First-principles data

[PET-OMat-S (machine-learned potential)] InAlB2N4 (P3m1): bulk modulus = 207 GPa
[HSE06@PBE] AlGaO3 (R3c, rhombohedral), biaxially strained by +1.6% in the (0001) plane: calculated band gap = 5.01 eV [expt.: AlGaO3 (alloy, R-3c): band gap = 6.45 eV (film, XPS energy-loss onset)]
[B3LYP] FeAs2 (Pnnm, orthorhombic): calculated smallest direct gap = 1.811 eV
[DFT (r2SCAN)] NiPtFe2 (Cmmm, orthorhombic): density of states within about 0.2 eV of the Fermi level = 0.580 states/eV per atom, spin polarisation near the Fermi level = -51.83 %, largest spin moment on one atom = 3.021 μB
[DFT (LDA)] Cr2Se3 (R-3, rhombohedral), +1.5% [0001] uniaxial strain: net magnetic moment = 0.00 μB per atom
[PET-OMat-S (machine-learned potential)] Al2In3P5 (I-4m2, tetragonal), +2% biaxial (001) strain at constant perpendicular cell length: energy relative to the unstrained cell = 8.649 meV/atom, mean in-plane stress, positive in tension = 2.761 GPa
[revPBE] TaSi3C4 (P3m1, trigonal) (remark: doubtful: it includes the strain energy of another functional's geometry): formation energy = -0.13 eV per atom
[DFT (r2SCAN)] AlScGa4N6 (Cm, monoclinic), -2.4% [001] uniaxial strain: volume = 11.6 Å³ per atom
[DFT (LDA)] NaH2AlCO5 (Imma, orthorhombic): volume = 9.3 Å³ per atom [expt.: volume = 9.84 Å³/atom (diffraction)]
[DFT-PBE] SmTe (P63/mmc, hexagonal), initial structure: NiAs type: net magnetic moment = 3.00 μB per atom
[DFT-PBEsol] In2GaAlS6 (R3), R3 order with 12% unlike pairs: density = 4.375 g/cm³, mean distance to the nearest neighbour = 2.442 Å, lattice constant a = 6.325 Å, lattice constant c = 34.09 Å
[rSCAN] MoWN2 (P3m1, trigonal), biaxially strained by +2% in the (0001) plane: density of states within about 0.4 eV of the Fermi level = 0.382 states/eV per atom
[hybrid DFT (HSE06)] FeRuCl6, two-dimensional crystal (remark: doubtful): calculated band gap = 0.00 eV
[DFT-PBEsol] Ni3NdC (Pm-3m, cubic), at 1.5 gigapascals: net magnetic moment = 0.48 μB per atom
[PET-OMat-S (machine-learned potential)] MgNiF4 (Cmmm): shear modulus (Hill average) = 41.11 GPa, Young's modulus (Hill average) = 108.4 GPa, Poisson's ratio (Hill average) = 0.318, longitudinal speed of sound in a polycrystal = 6.333 km/s, transverse speed of sound in a polycrystal = 3.269 km/s, elastic Debye temperature = 483.6 K
[DFT (LDA)] GeSi9 (R3m, rhombohedral): volume = 20.0 Å³ per atom
[PET-OMat-S (machine-learned potential)] VPtGeSi (Pm, monoclinic): volume = 15.3 Å³ per atom
[DFT-PBEsol] SnSi4C5 (P3m1, trigonal), biaxially strained by +1.6% in the (0001) plane: lattice constant a = 3.225 Å, lattice constant c = 13.01 Å, density = 4.124 g/cm³, mean distance to the nearest neighbour = 1.906 Å, shortest distance from Sn to its first shell of neighbours = 2.067 Å, longest distance from Sn to its first shell of neighbours = 2.195 Å
[optB88-vdW] B4N3P (Cm), +1.5% biaxial strain in the (001) plane, other dimensions held: mean electron effective mass = 0.46 electron masses
[DFT (LDA)] WMo (Cmmm), +1.6% biaxial strain in the (100) plane (remark: without LO-TO splitting): highest zone-center phonon frequency = 237 cm⁻¹
[PET-OMat-S (machine-learned potential)] chalcopyrite GaCuSe2, biaxially strained by +0.75% in the (001) plane: volume = 22.8 Å³ per atom [expt.: unstrained GaCuSe2 (I-42d): volume = 21.76 Å³/atom (293 K, diffraction)]
[DFT (LDA)] Mo2N (I41/amd): density of states within about 0.2 eV of the Fermi level = 0.665 states/eV per atom
[PET-MAD-S 1.6 (machine-learned potential)] Bi2BaTe4, two-dimensional crystal: mean in-plane Young's modulus of the sheet = 56.47 N/m
[MS2] HgZnBr4, sheet, on the lattice of CdZnBr4: ionization potential = 6.86 eV